crystal & symmetry & case & theory & average volume per atom [Å^3/atom] & expt. \\
\hline
GeSi3 & R3m & -2.4% (0001) biaxial strain & MACE-MPA-0 (machine-learned potential) & 20.3 & - \\
LaTaO4 & P-4m2 & - & PBE & 12.8 & LaTaO4 (Cmc21): volume = 13.72 Å³/atom (diffraction) \\
Sn & Pm-3m & - & PBE & 29.5 & Sn (I41/amd): volume = 27.06 Å³/atom (298 K, diffraction) \\
TaVO5 & Pm & - & PBE & 12.9 & TaVO5 (Pnma): volume = 16.19 Å³/atom (diffraction) \\
BaSrTi2O6 & Cm & +3% (001) biaxial strain & PBEsol & 12.7 & - \\
Pb3ZrPtS7 & I4mm & - & MACE-MPA-0 (machine-learned potential) & 25.2 & - \\
NbO2 & I4_1/amd & - & PET-OMAD-S (machine-learned potential) & 11.7 & NbO2 (I41/a): volume = 11.72 Å³/atom (diffraction) \\
Cu3Au-type HfIr3 & - & - & PBE & 15.6 & volume = 15.13 Å³/atom (diffraction) \\
Ni4B3 & Pnma & -2% biaxial strain in the (001) plane & PET-MAD-S 1.6 (machine-learned potential) & 8.0 & unstrained Ni4B3 (Pnma): volume = 8.36 Å³/atom (diffraction) \\
ScTlS2 & P6_3/mmc & +1.2% (10-10) biaxial strain & PBE & 23.9 & - \\
PdAg2 & Immm & - & EAM (force field) & 16.1 & - \\
GaAl3N4 & P-4m2 & under 20 GPa pressure & PBEsol+D3 & 9.9 & - \\
β-cristobalite SiO2 & I-42d & - & LDA & 14.8 & SiO2 (P3221): volume = 12.56 Å³/atom (diffraction) \\
ZrTa2TiSi4 & Pmmm & at 6 GPa & PET-OMat-S (machine-learned potential) & 15.5 & - \\
BaPbHf2O6 & P4/mmm & - & r²SCAN & 14.2 & - \\
TaNbSb2 & Pc & - & PBEsol & 20.7 & - \\